- C₂₆H₃₀Cu₂N₄O₁₀ (space group #2): r2SCAN+rVV10 electron density-of-states effective mass 15 mₑ, effective density of states at the conduction band edge at 300 K 1.4e+21 cm⁻³, energy of the next same-spin conduction band above the lowest conduction band 1.12 eV, m_h* (DOS) 21 mₑ, N_V (300 K) 2.5e+21 cm⁻³, ΔE to next VB (same spin) 0.37 eV
- YSc₂ (space group #63): DFT-r2SCAN width of the hyperbolic region 0.00 eV, average interband dielectric loss factor ε″ over the 800–2500 nm band 26
- C₁₂H₁₄O₅S (space group #2): r2SCAN+rVV10 C 2p orbital occupancy per atom 2.7, occupied C 2p band centre relative to the VBM -3.99 eV, H 1s orbital occupancy per atom 0.7, occupied H 1s band centre relative to the VBM -5.40 eV, O 2p orbital occupancy per atom 4.6, occupied O 2p band centre relative to the VBM -3.58 eV
- ordered SrRh₂Sn₁.₅Ge₀.₅ (space group #115): DFT-r2SCAN Ge 4s orbital occupancy per atom 1.5, DOS-weighted average of E − E_F over occupied Ge 4s states -8.74 eV, Ge 4p orbital occupancy per atom 2.8, DOS-weighted average of E − E_F over occupied Ge 4p states -3.12 eV
- HfSbAs (space group #129): DFT-r2SCAN R at λ = 450 nm 49 %, R at λ = 550 nm 56 %, R at λ = 633 nm 56 %, R at λ = 650 nm 55 %
- Zr₃Ni₂RhGa₃ (space group #189): DFT-r2SCAN K_0 157 GPa
- SnS (space group P3m1): r2SCAN+rVV10 convex hull distance ΔE_hull 112 meV/atom, E_coh per atom 3.68 eV per atom, density 4.53 g/cm³, formation energy with SOC -0.401 eV per atom; vs experiment: SnS (Pnma): cohesive energy = 682 kJ/mol (heats of formation), formation enthalpy = -100 kJ/mol (298 K); SnS (herzenbergite, Pnma): density = 5.197 g/cm³ (calculated from X-ray cell)
- Hf₂NiAu₃Al₂ (space group #156): DFT-r2SCAN reflectance dip wavelength 630 nm, reflectance at the local minimum of the reflection spectrum 44 %
- Fr2NpF6 (space group P-3m1): r2SCAN shifted to the HSE06 gap static refractive index n(0) 1.54, ion-clamped dielectric constant 2.38, n(589 nm) 1.55, long-wavelength birefringence 0.020, double refraction for 589 nm light 0.021, Abbe number (ν_d) 82
- V4OF11 (space group P1): r2SCAN+U shortest V–O distance 1.65 Å, shortest V–F distance 1.90 Å
- CdSe₆Br₂ (space group #12): r2SCAN+rVV10 hole mass 25° off the ab-plane normal 2.1 mₑ, m_h* along b 3.0 mₑ, effective hole mass 2° away from the [10−1] direction 4.9 mₑ
- Zr₂IrAl₃ (space group #194), Mössbauer hyperfine parameters of 193Ir: DFT-r2SCAN Ir Mössbauer isomer shift with respect to iridium metal 0.51 mm/s
- CuSe₂ (space group #58): DFT-r2SCAN shear modulus of elasticity 27.1 GPa, E-modulus 72.4 GPa, transverse contraction ratio 0.33, density 6.26 g/cm³, B 71.9 GPa, Ranganathan–Ostoja-Starzewski anisotropy index 0.71
- ordered Ba₀.₅Sr₀.₅Pt₂ (space group #216): DFT-r2SCAN ΔE_f -0.89 eV per atom
- Na₃MnV₃S₈ (space group #166): DFT-HSE06 calculated E_gap 0.82 eV
- Li₄Si₂H (space group #65): DFT-r2SCAN real dielectric function ε_1(633 nm) 9.5, imaginary dielectric function ε_2(633 nm) 3.7
- YSc₂GaO (space group #123): DFT-r2SCAN width of the hyperbolic region 0.00 eV, average interband dielectric loss factor ε″ over the 800–2500 nm band 15
- Hf₂ZrIrAu₂Al₃ (space group #38): DFT-r2SCAN elastic modulus c44 66.9 GPa, elastic modulus c55 104 GPa, elastic modulus c66 102 GPa
- Mg₇Bi₅ (space group #12): r2SCAN+rVV10 shortest Mg–Bi distance 2.84 Å
- Mg9In2Al (space group P4/mmm): DFT-r2SCAN shear modulus of elasticity 24.3 GPa, E-modulus 61.9 GPa, transverse contraction ratio 0.28, density 3.03 g/cm³, B 45.9 GPa, Ranganathan–Ostoja-Starzewski anisotropy index 0.09
- AgCu₂TiS₄ (space group #121): DFT-r2SCAN electric field gradient V_zz at Ag 1.31 ×10²¹ V/m², silver electric field gradient (EFG) asymmetry parameter 0.00, electric field gradient V_zz at Cu 0.70 ×10²¹ V/m², copper electric field gradient (EFG) asymmetry parameter 0.00, Cu quadrupolar coupling constant C_Q (absolute value) 3.71 MHz, highest ν_NQR(Cu) 1.85 MHz
- Ag5IO6 (space group R-3c): DFT-HSE06 calculated min. direct gap 1.18 eV, calculated band gap in the presence of spin-orbit coupling 1.09 eV, calculated SOC-corrected minimum direct gap 1.17 eV; vs experiment: band gap = 1.4 eV (optical)
- TaRu3 (space group Pnma): DFT-r2SCAN calculated band gap in the presence of spin-orbit coupling 0.00 eV
- Ag₅Zn₆ (space group #71): DFT-r2SCAN width of the hyperbolic region 0.00 eV, average interband dielectric loss factor ε″ over the 800–2500 nm band 41